At the vdW-DF2 level, WVS₂Te₂ (No. 156) shows a volume of 25 Å³/atom.

At the PET-OMat-S (machine-learned potential) level, AlGa₃PSb₃ (No. 38) shows a volume of 28 Å³/atom.

At the r2SCAN level, CuAg (No. 166) (on the lattice of PtCu) shows a resistivity from phonons at 300 K (in the basal plane) of 2.009 μΩ cm, a resistivity from phonons at 300 K (along c) of 2.336 μΩ cm, an electron-phonon coupling constant λ of 0.161 and an electrons' mean free path at 300 K of 37.20 nm.

According to HSE06+D3(BJ), Bi6S2Se2Te5 (C2/m) has a theoretical band gap of 0.9 eV.

At the PET-OMAD-S (machine-learned potential) level, HfWGaC (P-3m1) shows an elastic constant C44 of 127.4 GPa, a Poisson's ratio (Hill average) of 0.248, a longitudinal speed of sound in a polycrystal of 4.877 km/s, a transverse speed of sound in a polycrystal of 2.823 km/s and an elastic Debye temperature of 383.1 K.

At the MS-PBEl level, Zn₂CdBeS₄ (No. 160) shows a formation energy of -0.7 eV/atom.

According to PBEsol, HfZrGe2 (P4/mmm) has an elastic constant C13 of 36.67 GPa, an elastic constant C33 of 297.2 GPa, an elastic constant C44 of 24.06 GPa, a Poisson's ratio (Hill average) of 0.318, a longitudinal speed of sound in a polycrystal of 4.658 km/s and a transverse speed of sound in a polycrystal of 2.406 km/s.

At the PBEsol level, TaNa₃SSe₃ (No. 160) shows a static dielectric constant of 3.

At the SG4 level, AlAg₆ (No. 12) shows a density of states within about 0.2 eV of the Fermi level of 0.283 states/eV per atom.

At the PET-OMAD-S (machine-learned potential) level, Ir2TiAl4 (R-3m) shows a shear modulus (Hill average) of 54.66 GPa, a Young's modulus (Hill average) of 147.4 GPa, an elastic constant C11 of 267.1 GPa, an elastic constant C12 of 147.8 GPa, an elastic constant C13 of 87.74 GPa and an elastic constant C33 of 277.0 GPa.

At the PBEsol level, BiTaO₄ (bismuth tantalate) (No. 15) shows a formation energy of -2.3 eV/atom.

When unstrained IrO2 (P42/mnm) is measured, the volume is 10.68 Å³/atom (diffraction). At the optB88-vdW level, rutile iridium oxide (+1.5% uniaxial strain along [001]) shows a volume of 11 Å³/atom.

In experiments on unstrained Fe2MnSi (Fm-3m), the saturation moment per atom is 0.65 μB (magnetization). According to r2SCAN, Heusler Fe₂MnSi (+0.75% uniaxial strain along [001]) has a net magnetic moment of 0.8 μB/atom.

At the LDA level, AlMgTlCl₆ (No. 149) shows a mean electron effective mass of 1.02 m_e.

At the HSE12 level, GaAlRu₂ (No. 123) (remark: without LO-TO splitting) shows a highest zone-center phonon frequency of 326 cm-1.

At the WC level, VNbF₆ (No. 139) (remark: doubtful: it includes the strain energy of another functional's geometry) shows a formation energy of -2.9 eV/atom.